Computed values

formula	symmetry	measured	functional	V/N [Å3/atom]
CoCa2Ge2	No. 12	-	r2SCAN	20.9
Ag7MgSr2	No. 115	-	r2SCAN	23.4
KCsHI3	No. 63	-	r²SCAN+rVV10	43.7
Au3Cu4	No. 139	-	r2SCAN	14.1
C10H10N4S	No. 2	-	r²SCAN+rVV10	9.8
CuCaP2O7	No. 2	CuCaP2O7 (P21/c): volume 11.77 Å³/atom (diffraction)	r2SCAN	11.6
Pd12CoFe6	No. 148	-	r2SCAN	14.1
MgGeSiO5	C2/c	-	r2SCAN	10.6
PtIrBaGe2	No. 119	-	r2SCAN	22.0
K2EuGeSe5	P21/c	volume 29.22 Å³/atom (167 K, diffraction)	r²SCAN+rVV10	28.4
CaGeSeO6	P-31c	-	r2SCAN	11.6
Co2PrGe2	No. 139	-	r2SCAN	16.9
Ni2MgSc6	No. 71	-	r2SCAN	20.7
NiY3	No. 62	-	r2SCAN	26.7
CaKP3O9	No. 62	CaKP3O9 (P-6c2): volume 14.88 Å³/atom (293 K, diffraction)	r2SCAN	16.2
Zn5Ni4Sc2	No. 69	-	r2SCAN	14.7
Hf5SrBa4O15	No. 166	-	r2SCAN	14.5
Pu2CeRb3Se6	No. 12	-	r²SCAN+rVV10	32.1
Ca2InGaO5	Cmc21	-	r2SCAN	12.9
GaRu3V2	No. 123	-	r2SCAN	13.4
Co2CuF9	No. 5	-	r²SCAN+U	13.5
PdRb2I3Br	No. 38	-	r²SCAN+rVV10	41.6
Au2Cu5Pd	No. 139	-	r2SCAN	13.5
MnUI6	P-31m	-	r²SCAN+U+rVV10	40.9